{"compound": "NbP2", "space_group": "C2/m", "method": "GGA-PBE", "calculated bandgap energy [eV]": 0.00}
{"compound": "Al2AsGaSb2", "space_group": "Pm, monoclinic", "system": "shear strain of +1.5% between the [010] and [100] directions", "method": "GGA-PBEsol", "calculated bandgap energy [eV]": 0.31}
{"compound": "AlAs3Ga2", "space_group": "Imm2, orthorhombic", "method": "GW (G₀W₀@PBEsol)", "calculated bandgap energy [eV]": 1.68}
{"compound": "In8SSe3Te4", "space_group": "P3m1, trigonal", "method": "r2SCAN+D3(BJ)", "calculated bandgap energy [eV]": 0.41}
{"compound": "ordered Ta0.5Nb0.5P", "space_group": "Imm2, orthorhombic", "method": "HSE03", "remark": "doubtful: the step to a band edge, which was taken from another method's bands, may not hold here", "calculated bandgap energy [eV]": 0.00}
{"compound": "KLaO6Ti2", "space_group": "Amm2, orthorhombic", "method": "HSEsol", "calculated bandgap energy [eV]": 3.51}
{"compound": "MgSn5O6", "space_group": "P4mm", "method": "PBE+D3(BJ)", "calculated bandgap energy [eV]": 0.47}
{"compound": "ordered In0.5Ga0.5Sb", "space_group": "P3m1, trigonal", "system": "uniaxially strained by -4.5% along [0001]", "method": "HSE", "remark": "doubtful: the step to a band edge, which was taken from another method's bands, may not hold here", "calculated bandgap energy [eV]": 0.00, "experiment": "unstrained In0.5Ga0.5Sb (alloy, F-43m): band gap = 0.43 eV"}
{"compound": "Fe7Pt", "space_group": "Im-3m, cubic", "method": "LAK", "calculated bandgap energy [eV]": 0.00}
{"compound": "Fe3RuSi4", "space_group": "R3, rhombohedral", "method": "GGA-PBE", "remark": "doubtful: the gap is so narrow that the bands may be crossed or inverted", "calculated bandgap energy [eV]": 0.12}
{"compound": "MoW2", "space_group": "Cmme, orthorhombic", "system": "(001) biaxial strain, ε = +3.6%", "method": "GGA-PBEsol", "calculated bandgap energy [eV]": 0.00}
{"compound": "ordered Cd0.5Zn0.5Se", "space_group": "P6_3mc, hexagonal", "system": "(0001) biaxial strain, ε = -3%", "method": "GGA-PBEsol", "calculated bandgap energy [eV]": 0.52, "experiment": "unstrained Cd0.5Zn0.5Se (alloy, F-43m): band gap = 2.1 eV (experimental value quoted from Adachi's 2009 compilation)"}
{"compound": "LaBi2FeO6", "space_group": "R3", "system": "at 10 GPa", "method": "PBE0", "calculated bandgap energy [eV]": 3.93}
{"compound": "AlF5Fe", "space_group": "Immm, orthorhombic", "system": "uniaxially strained by +2.25% along [010]", "method": "vdW-DF2", "calculated bandgap energy [eV]": 0.69}
{"compound": "2H β-gallium monoselenide", "method": "GW (G₀W₀@PBE)", "calculated bandgap energy [eV]": 1.67, "experiment": "band gap = 2.0 eV"}
{"compound": "GaNV2", "space_group": "P6_3/mmc, hexagonal", "method": "AM05", "calculated bandgap energy [eV]": 0.00}